{"formula": "NaCd2InS4", "sg": "Amm2, no. 38", "xc": "DFT (PBEsol)", "50th-percentile optical transition energy [eV]": 5.053, "total energy with respect to the I-42m-ordered phase [meV per atom]": 76.41}
{"formula": "TiMnPtZn", "sg": "I-4m2, no. 119", "xc": "AM05", "density of electronic states g(E) within roughly 0.4 eV on either side of the Fermi level [states/eV per atom]": 0.984, "largest on-site spin moment [Bohr magnetons]": 2.548}
{"formula": "D019 Fe3Ge", "sg": "P63/mmc", "case": "-3.6% biaxial strain in the (0001) plane", "xc": "MS2", "theoretical band gap [eV]": 0.00}
{"formula": "EuZnIn", "sg": "Imm2, no. 44", "case": "-0.8% (001) biaxial strain", "expt.": "unstrained EuZnIn (alloy, Imma): saturation moment per atom = 2.333 μB (in a saturating field, 5 K, magnetisation)", "xc": "DFT (PBEsol)", "net magnetization [μB/atom]": 2.33}